Computed values

Within PBEsol, osmium dioxide (OsO<sub>2</sub>) in P4<sub>2</sub>/mnm (external pressure of 7.5 GPa) is found to have an atomic volume of 10.4 Å³ per atom. When OsO2 (P42/mnm) at ambient pressure is measured, the volume is 10.75 Å³/atom (diffraction). Within revPBE, Rb<sub>4</sub>BrF<sub>3</sub> in Pm-3m is found to have an atomic volume of 30.7 Å³ per atom. Within PBEsol, SrPd2Si2 in I4/mmm is found to have an atomic volume of 18.1 Å³ per atom. Within r2SCAN, VNb<sub>2</sub>CN<sub>2</sub> in P-6m2 is found to have an atomic volume of 10.3 Å³ per atom. wurtzite magnesium sulfide in P6<sub>3</sub>mc was studied in r2SCAN, where its atomic volume equals 22.7 Å³ per atom. As measured, MgS (Fm-3m) has a volume of 17.61 Å³/atom (diffraction). Within PBE, B11 TiAu is found to have an atomic volume of 17.1 Å³ per atom. In experiments on TiAu (Pm-3m), the volume is 17.23 Å³/atom (diffraction). rock-salt magnesium selenide was studied in r2SCAN, where its atomic volume equals 20.4 Å³ per atom. Within PET-OMAD-S (machine-learned potential), fcc barium is found to have an atomic volume of 58.6 Å³ per atom. Measurements on Ba (Im-3m) find a volume of 62.50 Å³/atom (5 K, diffraction). ZrGeSb in P4/nmm was studied in r2SCAN, where its atomic volume equals 21.2 Å³ per atom. TaNb3C4 in Pm-3m was studied in PET-OMAD-S (machine-learned potential), where its atomic volume equals 11.0 Å³ per atom. Within PET-OMat-S (machine-learned potential), LiBGeO4 in I-4 is found to have an atomic volume of 10.4 Å³ per atom. In experiments on it, the volume is 9.99 Å³/atom (diffraction). Within PBEsol, TaRhRu<sub>2</sub> in P4/mmm is found to have an atomic volume of 14.3 Å³ per atom.